DFT results

Formula & Symmetry & Case & experimental value & Method & Result \\
\hline
tetragonal V$_3$Ag$_2$ & I4/mmm & - & - & PET-OMat-S (machine-learned potential) & frequency of the lowest Γ-point optical mode (negative values denote imaginary frequencies) 85.32 1/cm \\
tetragonal NiPt$_5$Fe$_2$ & I4/mmm & - & - & PET-OMat-S (machine-learned potential) & frequency of the lowest Γ-point optical mode (negative values denote imaginary frequencies) 57.62 1/cm \\
monoclinic W$_2$SnS$_3$Se$_3$ & Cm & under biaxial strain of -1.6% in the (001) plane & - & r²SCAN+D3(BJ) & frequency of the lowest Γ-point optical mode (negative values denote imaginary frequencies) 54.04 1/cm \\
rhombohedral Ga$_3$Al$_2$AsSb$_4$ & R3m & -2.4% uniaxial deformation along [0001] & - & r2SCAN & frequency of the lowest Γ-point optical mode (negative values denote imaginary frequencies) 35.32 1/cm \\
Sr2AuO2Br & R-3m & - & - & r2SCAN & frequency of the lowest Γ-point optical mode (negative values denote imaginary frequencies) 55.14 1/cm; direction-averaged lattice contribution to the thermal conductivity at 300 K 3.854 W m-1 K-1; lattice thermal conductivity perpendicular to the c axis at 300 K 4.285 W m-1 K-1; lattice thermal conductivity parallel to c (300 K) 2.993 W m-1 K-1; directionally averaged lattice thermal conductivity at 300 K without isotope scattering 3.879 W m-1 K-1 \\
rhombohedral AuVS$_2$ & R$\bar{3}$m & - & - & HSE06 & frequency of the lowest Γ-point optical mode (negative values denote imaginary frequencies) 90.07 1/cm \\
Ag2CuSbTe4 & I-42m & -1% uniaxial strain along [100] & - & PBEsol & frequency of the lowest Γ-point optical mode (negative values denote imaginary frequencies) 37.14 1/cm \\
tetragonal FeCuN & P4/nmm & P = 12 GPa & - & PBEsol & frequency of the lowest Γ-point optical mode (negative values denote imaginary frequencies) 74.50 1/cm \\
monoclinic sulphur trioxide (SO$_3$) & P2$_1$/c & under biaxial strain of +3% in the (010) plane & - & rVV10 & frequency of the lowest Γ-point optical mode (negative values denote imaginary frequencies) 37.39 1/cm \\
MgZrF6 & R-3 & - & - & revPBE0+SOC & frequency of the lowest Γ-point optical mode (negative values denote imaginary frequencies) 38.60 1/cm \\
rhombohedral Sc$_3$S$_2$ & R$\bar{3}$m & - & - & PET-OMat-S (machine-learned potential) & frequency of the lowest Γ-point optical mode (negative values denote imaginary frequencies) 131.6 1/cm \\
cubic niobium monoxide (NbO) & Pm$\bar{3}$m & - & - & PBEsol & frequency of the lowest Γ-point optical mode (negative values denote imaginary frequencies) 165.5 1/cm \\
SnSbSe & Pmn21 & - & - & PBEsol & frequency of the lowest Γ-point optical mode (negative values denote imaginary frequencies) 17.38 1/cm \\
tetragonal barium antimonate (BaSb$_2$O$_6$) & P4/mmm & +2% biaxial strain parallel to (001), zero out-of-plane strain & - & PBEsol & frequency of the lowest Γ-point optical mode (negative values denote imaginary frequencies) 108.8 1/cm \\
In3GaN2As2 & Cm & - & - & r2SCAN & frequency of the lowest Γ-point optical mode (negative values denote imaginary frequencies) 48.80 1/cm \\
monoclinic Hf$_2$Pt$_2$ZnHg & C2/m & under biaxial strain of +1.6% in the (001) plane & - & PBEsol & frequency of the lowest Γ-point optical mode (negative values denote imaginary frequencies) 49.52 1/cm \\
monoclinic BiSbSTeSe & Cm & - & - & rVV10 & frequency of the lowest Γ-point optical mode (negative values denote imaginary frequencies) 20.13 1/cm \\
hexagonal Ca$_2$SrI$_6$ & P$\bar{6}$2m & - & - & HSE06 & frequency of the lowest Γ-point optical mode (negative values denote imaginary frequencies) -83.27 1/cm \\
orthorhombic LiO$_2$Cl & Cmcm & P = 2 GPa & - & rVV10 & frequency of the lowest Γ-point optical mode (negative values denote imaginary frequencies) 55.02 1/cm \\
monoclinic MgGa$_2$Se$_2$Te$_2$ & C2 & under biaxial strain of -1% in the (100) plane & - & r2SCAN & frequency of the lowest Γ-point optical mode (negative values denote imaginary frequencies) 61.33 1/cm; mean clamped-ion dielectric constant 6.800; polarization-averaged long-wavelength refractive index 2.608 \\
tetragonal Fe$_6$PbSi & P4/mmm & - & - & PET-OMat-S (machine-learned potential) & frequency of the lowest Γ-point optical mode (negative values denote imaginary frequencies) 80.19 1/cm \\
orthorhombic TiIrSi$_2$ & Pmc2$_1$ & - & - & PBEsol & frequency of the lowest Γ-point optical mode (negative values denote imaginary frequencies) 83.48 1/cm; EPC constant λ 0.520; electron mean free path λ (300 K) 2.865 nm \\
Nb2PtCu & I4/mmm & - & - & PET-OMat-S (machine-learned potential) & frequency of the lowest Γ-point optical mode (negative values denote imaginary frequencies) 119.7 1/cm \\
rhombohedral MgHgZn$_3$S$_5$ & R3m & in the CdHgZn$_3$S$_5$ lattice & - & r2SCAN & frequency of the lowest Γ-point optical mode (negative values denote imaginary frequencies) 27.87 1/cm; mean clamped-ion dielectric constant 5.587; polarization-averaged long-wavelength refractive index 2.364 \\
tetragonal AuGaSiSe$_4$ & I$\bar{4}$ & - & - & PBEsol & frequency of the lowest Γ-point optical mode (negative values denote imaginary frequencies) 33.30 1/cm \\
rhombohedral Sc$_3$InO$_6$ & R$\bar{3}$ & - & - & r²SCAN+D3(BJ) & frequency of the lowest Γ-point optical mode (negative values denote imaginary frequencies) 113.2 1/cm; mean clamped-ion dielectric constant 4.198; polarization-averaged long-wavelength refractive index 2.049; Δn (n$_e$ − n$_o$) -0.004 \\
tetragonal BaCo$_2$Sb$_2$ & I4/mmm & - & - & PBEsol & frequency of the lowest Γ-point optical mode (negative values denote imaginary frequencies) 58.21 1/cm \\
trigonal silicon disulfide (SiS$_2$) & P3$_2$21 & - & - & PBEsol & frequency of the lowest Γ-point optical mode (negative values denote imaginary frequencies) 58.39 1/cm; mean clamped-ion dielectric constant 6.268; polarization-averaged long-wavelength refractive index 2.504; Δn (n$_e$ − n$_o$) 0.165 \\
cubic CsGaH$_4$ & F$\bar{4}$3m & - & - & LDA & frequency of the lowest Γ-point optical mode (negative values denote imaginary frequencies) 90.16 1/cm; mean clamped-ion dielectric constant 3.050; polarization-averaged long-wavelength refractive index 1.746; Δn (n$_e$ − n$_o$) 0.000 \\
monoclinic Ba$_2$Nb$_2$O$_7$ & C2/m & +3% axial strain along [010] at fixed cross-section & - & r2SCAN & frequency of the lowest Γ-point optical mode (negative values denote imaginary frequencies) 57.83 1/cm; mean clamped-ion dielectric constant 3.053; polarization-averaged long-wavelength refractive index 1.747 \\
2H-tin disulfide & - & P = 4.5 GPa & SnS2 (P-3m1): thermal conductivity = 3.45 W/(m K) (nanostructure, 16 nm, in the basal plane, 295 K, microfabricated thermoelectric measurement platform) & r²SCAN+D3(BJ) & frequency of the lowest Γ-point optical mode (negative values denote imaginary frequencies) 223.3 1/cm; direction-averaged lattice contribution to the thermal conductivity at 300 K 14.00 W m-1 K-1; lattice thermal conductivity perpendicular to the c axis at 300 K 18.12 W m-1 K-1; directionally averaged lattice thermal conductivity at 300 K without isotope scattering 14.53 W m-1 K-1 \\
Ga2GeSe & I-42d & at 4 GPa & - & MACE-MPA-0+D3(BJ) (machine-learned potential) & frequency of the lowest Γ-point optical mode (negative values denote imaginary frequencies) 32.13 1/cm \\